First-principles data

Within PBEsol, HfZrSiO6 (space group P3m1) (remark: doubtful) is found to have a harmonic mean of the directional hole effective masses of 1.318 m₀.

C15 YRh$_{2}$ was studied in PBEsol, where its a equals 7.442 Å, its calculated density equals 9.498 g cm⁻³ and its avg. NN distance r$_{NN}$ equals 2.783 Å. When it is measured, a = 7.459 Å (diffraction).

rhombohedral ordered SnS$_{0.4}$Se$_{0.6}$ (space group R$\bar{3}$m) was studied in PET-OMat-S (machine-learned potential), where its E$_{f}$ equals -0.4 eV per atom.

trigonal ordered AlSe$_{0.75}$S$_{0.25}$ (space group P3m1) was studied in LDA, where its theoretical band gap equals 1.1 eV.

hexagonal Mg1 Ti1 (space group P$\bar{6}$m2) was studied in PBE, where its average volume per atom equals 19 Å³ per atom.

cubic Cs2 I6 Sn1 (space group Fm$\bar{3}$m) was studied in PBE+D3(BJ), where its lowest zone-center optical phonon frequency (negative if imaginary) equals 11.66 cm^-1.

Al6Sb5Bi (space group P-4m2) was studied in PBE (remark: without LO-TO splitting), where its top zone-centre optical mode equals 324 cm^-1.

Within PBE, rhombohedral Al1 Ga1 O3 (space group R3c) (biaxially strained by -1.6% in the (0001) plane) is found to have an a of 4.858 Å, a lattice constant c of 13.47 Å, a calculated density of 5.238 g cm⁻³, an avg. NN distance r$_{NN}$ of 1.883 Å, a distance from gallium to the closest atom in its first coordination shell of 1.920 Å and a distance from Ga to its farthest first-shell neighbor of 2.102 Å.

Within PBE+D3(BJ), monoclinic Br1 Cu1 Te2 (space group P2$_{1}$/c) (using the CuTe$_{2}$I cell parameters) is found to have an avg. NN distance r$_{NN}$ of 2.535 Å and an average distance from the Br site to its 2 nearest neighbors of 2.520 Å.

Within rSCAN, hexagonal Co3 Pd1 (space group P$\bar{6}$m2) is found to have a net spin moment of 1.5 μB per atom.

beta-FeB (space group Pnma) was studied in PBE, where its a equals 5.413 Å, its b equals 2.945 Å, its lattice constant c equals 3.995 Å, its calculated density equals 6.952 g cm⁻³, its avg. NN distance r$_{NN}$ equals 1.965 Å and its distance from boron to the closest atom in its first coordination shell equals 1.792 Å. As measured, it has a = 5.51, b = 2.95, c = 4.06 Å (powder, room-temperature XRD, on the paper's own axes) and a density of 6.75 g/cm³.

A two-dimensional structure of In1 S1 was studied in LDA, where its electron effective mass equals 0.23 m₀.